Computed values

(0 1 0)-oriented orthorhombic GaAl2P2As surface [Imm2, No. 44], 5.9 Å thick film / DFT-PBEsol / electron affinity: 5.01 eV
(10-10)-oriented wurtzite BN surface, 6.6 Å thick film / DFT-r2SCAN / electron affinity: 1.03 eV [experimental value: BN (cubic, F-43m): electron affinity -0.3 eV]
(0 1 0)-oriented orthorhombic AgInS2 surface, 12.3 Å thick film / WC / electron affinity: 4.82 eV
InGaP2 [P3m1], (11-20) surface, 4.0 Å film / HSE06@PBE / electron affinity: 3.53 eV
SnGeC2, 2D sheet / DFT-PBEsol / electron affinity: 3.04 eV
(11-20)-oriented rhombohedral InGaPAs surface [R3m, No. 160], 6.1 Å thick film / DFT-PBEsol / electron affinity: 4.80 eV
(0 0 1)-oriented m-HfO2 surface, 7.8 Å thick film / MS2 (remark: doubtful: the cells may differ in a second way, such as a distortion that only some of them made, so their differences needn't come from the stated change) / electron affinity: 2.93 eV [experimental value: HfO2 (phase not stated): electron affinity 2.5 eV]
argutite (GeO2), (1 1 0) surface, 15.7 Å thick film / DFT-r2SCAN / electron affinity: 5.95 eV
(11-20)-oriented trigonal CdZnSeTe surface [P3m1, No. 156], 6.4 Å thick film / revPBE / electron affinity: 3.45 eV
(0 1 0)-oriented orthorhombic Mg4ZnO5 surface [Immm, No. 71], 8.4 Å thick film / DFT (LDA) / electron affinity: 2.09 eV
(11-20)-oriented trigonal ZnSiN2 surface [P3m1, No. 156], 6.1 Å thick film / PBE0@PBE / electron affinity: 3.38 eV
ZnF2, (001)-oriented film, roughly 8 Å in thickness, outermost Zn sites occupied by Hg / HSE06@PBE / electron affinity: 4.04 eV
stranskiite (CuZn2As2O8), (0 0 1) surface, 6.3 Å thick film / DFT-r2SCAN / electron affinity: 6.16 eV
CsI, (110)-oriented film, roughly 11 Å in thickness, outermost Cs sites occupied by K / AM05 / electron affinity: 1.43 eV
monoclinic Mo3SSe5 [Cm, No. 8], 2D sheet, 2-layer slab / HSE06@PBE (remark: doubtful) / electron affinity: 3.37 eV
rhombohedral GeBiSbTe4 [R3m, No. 160], 2D sheet, 1 ML / rVV10 (remark: doubtful) / electron affinity: 4.28 eV
(1 1 0)-oriented monoclinic ZrTiO4 surface [C2/m, No. 12], 3.6 Å thick film / PW91 / electron affinity: 3.70 eV
(11-20)-oriented rhombohedral AlBAsSb surface [R3m, No. 160], 7.8 Å thick film / DFT-PBE / electron affinity: 4.39 eV
(10-10)-oriented wurtzite AlN surface, 10.8 Å thick film / DFT (LDA) / electron affinity: 3.33 eV [experimental value: AlN (P63mc): electron affinity 1.9 eV]
Mg5S3Se2 [R3m], (11-20) surface, 6.2 Å film / DFT-HSE06 / electron affinity: 2.87 eV
(11-20)-oriented O3-type NaFeO2 surface, 4.6 Å thick film / DFT-r2SCAN (remark: not the ground state) / electron affinity: 3.52 eV
Na3PS4 [I-43m], (001) surface, 13.8 Å film / DFT-PBEsol / electron affinity: 3.34 eV
BaGa2As2 [P21/c], (010) surface, 19.7 Å film / BLYP+D3 / electron affinity: 2.03 eV
BiP [R3m], (11-20) surface, 6.1 Å film / PBE+D3(BJ) / electron affinity: 4.03 eV
HfZrO4 [P21], (100) surface, 10.1 Å film / DFT-PBE / electron affinity: 3.63 eV
(0 1 0)-oriented monoclinic CdAl2SnSb4 surface [Cm, No. 8], 9.0 Å thick film / vdW-DF / electron affinity: 4.25 eV
hexagonal ZrSe2 [P63/mmc, No. 194], 2D sheet, 3-layer slab / PBE+D3(BJ) / electron affinity: 5.66 eV [experimental value: ZrSe2 (P-3m1): electron affinity 5.02 eV ((001) face, photoemission threshold minus known band gap)]
(0 0 1)-oriented trirutile-type Li2TiF6 surface, 13.4 Å thick film / DFT (LDA) / electron affinity: 3.64 eV
Mg2Zn3S5 [R3m], (11-20) surface, 5.8 Å film / DFT-r2SCAN / electron affinity: 2.95 eV
RuTe2 [Pa-3], (001) surface, 9.6 Å film / DFT-PBEsol / electron affinity: 4.40 eV
(1 1 0)-oriented zincblende GaN surface [F-43m, No. 216], 7.9 Å thick film / DFT-PBE / electron affinity: 4.16 eV [experimental value: GaN (wurtzite, P63mc): electron affinity 4.1 eV (298 K)]
HfSiO4 [F-43m], (110) surface, 11.7 Å film / DFT-r2SCAN / electron affinity: 4.47 eV